Compound  Symmetry  Case  experimental value  Method  Remark  Result
MgCdZn2O4  Amm2  -  -  PBE  without LO-TO splitting  highest zone-center phonon 554 cm-1
B4N3P  Cm  -  -  GFN1-xTB (tight binding)  -  calculated smallest direct gap 3.463 eV
SnO  -  2D slab  -  PBEsol  without LO-TO splitting  highest zone-center phonon 523 cm-1
CuAl2  Fm-3m  fixed AuAl2 cell  unstrained CuAl2 (I4/mcm): Poisson's ratio 0.34, Debye temperature 402 K (single crystal, from elastic constants, pulse-echo-overlap elastic constants at 4.2 K)  PBE  -  elastic constant C44 44.80 GPa; Poisson's ratio (Hill average) 0.180; longitudinal speed of sound in a polycrystal 5.157 km/s; transverse speed of sound in a polycrystal 3.222 km/s; elastic Debye temperature 398.7 K